Calculated properties

BaSc2La in P4/mmm, #123; HSE06 (remark: doubtful: it includes the strain energy of another functional's geometry); formation enthalpy 0.31 eV atom⁻¹
Nb4CN3 in Pmm2, #25; MACE-MPA-0 (machine-learned potential); formation enthalpy -0.84 eV atom⁻¹
ordered Sn0.25Si0.75 in Pmmn, #59; PET-OMat-S (machine-learned potential); lowest zone-center optical phonon frequency (negative if imaginary) 73.82 cm-1
LuIn3GaN5 in R3m, #160; HSE06; lowest zone-center optical phonon frequency (negative if imaginary) 46.06 cm-1
Zn4SeTe3 in P3m1; Stillinger-Weber (force field); Voigt–Reuss–Hill shear modulus 25.86 GPa; VRH Young's modulus 68.40 GPa; C11 102.4 GPa; C12 50.30 GPa; C13 43.07 GPa; C33 101.4 GPa
MgBeSi2As4 in I-4, #82; PBEsol; bulk modulus 71 GPa
SrAg2S2 in I41/amd, #141; M11-L; CBM effective mass 0.43 m_e
BaHN in I4mm; PBEsol+D3(BJ); hole effective mass (harmonic mean over directions) 0.734 m_e
YCd2SbO6 in R3, #146; HISS; calculated E_g^dir 4.622 eV; hole effective mass (harmonic mean over directions) 2.743 m_e; Voigt–Reuss–Hill shear modulus 77.42 GPa; VRH Young's modulus 202.2 GPa; C11 310.1 GPa; C12 148.6 GPa
Pb2GeTe2F2 in P-4m2, #115, using the Ba2GeTe2F2 cell parameters; r2SCAN (remark: without LO-TO splitting); highest phonon wavenumber at q = 0 (without LO–TO splitting) 199 cm-1
AlSiP in R3m, #160, (11-20) plane strained biaxially by +1.5%; PBEsol on HSE06 bands with spin–orbit coupling; isotropically averaged electron mobility μ_e at 300 K 325.4 cm²/Vs; electron mobility (strain-plane average, 300 K) 375.8 cm²/Vs; electron mobility μ_⊥ (perpendicular to the strained plane, T = 300 K) 224.4 cm²/Vs; Tr(μ_h)/3 at T = 300 K 361.3 cm²/Vs; mean in-plane hole mobility at 300 K (plane of strain) 129.9 cm²/Vs; component of the hole mobility tensor normal to the strained plane at 300 K 824.0 cm²/Vs
Pt3SiGe4 in R3m; r2SCAN; lowest zone-center optical phonon frequency (negative if imaginary) 38.66 cm-1
NaIrS2 in R3m, #160; evGW0@r²SCAN; calculated E_gap 1.78 eV
Ba2Mg2As2O in I4/mmm, #139; PBEsol; lowest zone-center optical phonon frequency (negative if imaginary) 68.84 cm-1
AsSeCl in P21/m, #11; HSE06+D3(BJ); volume per atom 23.6 Å3/atom
Pt5Pd in Cmmm, +1.5% shear strain between [001] and [100]; PBEsol (remark: without LO-TO splitting); highest phonon wavenumber at q = 0 (without LO–TO splitting) 207 cm-1
MgTiRuIr in F-43m, #216, (111) plane strained biaxially by -1%; PBEsol; mean density of states in a window of roughly ±0.2 eV centred on E_F 0.698 states/eV per atom; mean carrier speed at the Fermi energy 4.427 10⁵ m/s; total energy per atom referenced to zero strain 3.007 meV atom⁻¹; mean in-plane stress σ_∥ (positive = tensile) -3.451 GPa
TiTa in P21/m, #11; EAM (force field); volume per atom 17.9 Å3/atom
LiAuPbTe2 in P2/c, #13; PBEsol; polycrystalline transverse sound velocity 1.110 km/s; Debye temperature from elastic wave velocities 121.9 K
Cd2Ag3 in Immm, #71, -3% axial strain in the [001] direction; r2SCAN; volume per atom 18.3 Å3/atom
LaAu3B in Pm-3m, #221; WC; calculated E_gap 0.00 eV
MgGa2HfO6 in R3, #146; r²SCAN+D3(BJ)-ATM; mean electronic dielectric constant ε_∞ 3.936; mean long-wavelength refractive index 1.984; linear birefringence (e-ray index minus o-ray index) -0.044
Mg2Os2P in P4/mbm, #127; PBEsol; mean density of states in a window of roughly ±0.2 eV centred on E_F 0.256 states/eV per atom; Voigt–Reuss–Hill shear modulus 62.05 GPa; VRH Young's modulus 164.5 GPa; C11 305.4 GPa; C12 234.6 GPa; C13 58.40 GPa
Sc2HfAu2 in P-3m1, #164; HSEsol; mean density of states in a window of roughly ±0.2 eV centred on E_F 0.502 states/eV per atom
La4Cu3Ge in Pmm2, #25, +2.4% equibiaxial strain in (001), other strain components zero; LDA; mean density of states in a window of roughly ±0.2 eV centred on E_F 1.193 states/eV per atom
Hf5Co in P4/mmm, #123; PBEsol; C33 160.1 GPa; C44 60.18 GPa; Voigt-Reuss-Hill Poisson ratio ν_VRH 0.315; longitudinal acoustic velocity (polycrystalline average) 3.775 km/s; polycrystalline transverse sound velocity 1.961 km/s; Debye temperature from elastic wave velocities 243.7 K
ordered SrZnInAl1.5Ga0.5 in C2, #5, using the Sr2Zn2In2Cd3Ga cell parameters; r²SCAN+rVV10; mean density of states in a window of roughly ±0.2 eV centred on E_F 0.306 states/eV per atom
SrSnO3 in Imma; HSE06+BSE; BSE refractive index at 589 nm 2.055
LuHfZr2 in Cmmm; HSE12s; calculated E_gap 0.00 eV
Ca4Ru in Pm-3m; HISS; bulk modulus 30 GPa
B1 RbCl; PBEsol; volume per atom 35.0 Å3/atom; vs measured: volume 35.63 Å³/atom (diffraction)
Co2C in Pnnm, #58; WC (remark: without LO-TO splitting); highest phonon wavenumber at q = 0 (without LO–TO splitting) 708 cm-1